When Sr2HfNiO6 (space group P4/mmm) is calculated with LDA, the net magnetization is 0.03 μB per atom. When Cu₂TeBr₆ (space group R3̄) is calculated with rev-vdW-DF2, the lattice parameter a is 6.798 Å, the unit-cell parameter c is 19.02 Å, the mass density is 4.804 g/cm3 and the average nearest-neighbor distance is 2.407 Å. When In₄GeTe₃ (space group I4/mmm) is calculated with r²SCAN, the mass density is 6.691 g/cm3, the average nearest-neighbor distance is 2.965 Å, the lattice parameter a is 6.103 Å, the unit-cell parameter c is 12.19 Å and the mean distance d_avg of the 6 nearest atoms from the Te site is 3.078 Å. We ran r²SCAN on BaSrTl₂I₆ (space group R3) (+4.5% [0001] uniaxial strain) and found that its mean lateral strain ε_lat is -1.731 %. We ran GGA-PBEsol on Rb₂Al₂Se₃S (space group P1) (under an applied pressure of 2 GPa) and found that its calculated band gap is 2.88 eV. When C₂As₄O₄Se₃ (space group C2/c) is calculated with rVV10 (remark: doubtful), the reciprocal of the direction-averaged inverse hole effective mass is 1.039 m₀. We ran GGA-PBEsol on Sr₂Ni₃Sb₄ (space group P4̄m2) and found that its density of electronic states g(E) within roughly 0.2 eV on either side of the Fermi level is 0.477 states/eV per atom. We ran HISS on ZrNb (space group Pmm2) and found that its calculated band gap is 0.00 eV. When Sc4Sb2AsP (space group P-3m1) is calculated with GGA-PBEsol, the density of electronic states g(E) within roughly 0.2 eV on either side of the Fermi level is 0.334 states/eV per atom, the polycrystalline shear modulus in the Voigt-Reuss-Hill approximation is 44.45 GPa, the polycrystalline Young's modulus (Hill) is 113.4 GPa, the elastic stiffness coefficient c11 is 119.7 GPa, the elastic stiffness coefficient c12 is 53.52 GPa and the elastic stiffness coefficient c13 is 69.97 GPa. When Rb₂CaSe₂O₈ (space group R3̄m) is calculated with revTPSS, the formation energy is -1.50 eV/atom. When cubic antiperovskite Ca3GeO (space group Pm-3m) is calculated with B3LYP, the calculated smallest direct gap is 1.014 eV and the median ħω of optical transitions is 3.550 eV. In experiments on Ca3GeO (Imma), the band gap is 0.8 eV (powder, diffuse reflectance). We ran TPSS on WFe₃ (space group P4/mmm) and found that its density of electronic states g(E) within roughly 0.2 eV on either side of the Fermi level is 0.688 states/eV per atom, its mean magnitude of the group velocity on the Fermi surface is 3.223 10⁵ m/s, its spin polarization ratio near the Fermi energy is 21.82 % and its largest on-site spin moment is 2.571 μB. When Sr₂Ni₃ (space group P3̄m1) is calculated with HSE, the cell volume per atom is 25.1 A^3/atom. When Pt2Al (space group Pmma) (+3% biaxial strain in the (001) plane) is calculated with PET-OMAD-S (machine-learned potential), the cell volume per atom is 15.0 A^3/atom. When 2H-BaNiO₃ ((112̄0) plane strained biaxially by +2%) is calculated with TPSSh, the calculated band gap is 2.52 eV. We ran BEEF-vdW on Rh3NiGa2 (space group P-3m1) (-3% uniaxial strain along [1-100], other dimensions held) and found that its density of electronic states g(E) within roughly 0.2 eV on either side of the Fermi level is 0.800 states/eV per atom, its spin polarization ratio near the Fermi energy is -43.85 % and its largest on-site spin moment is 0.672 μB.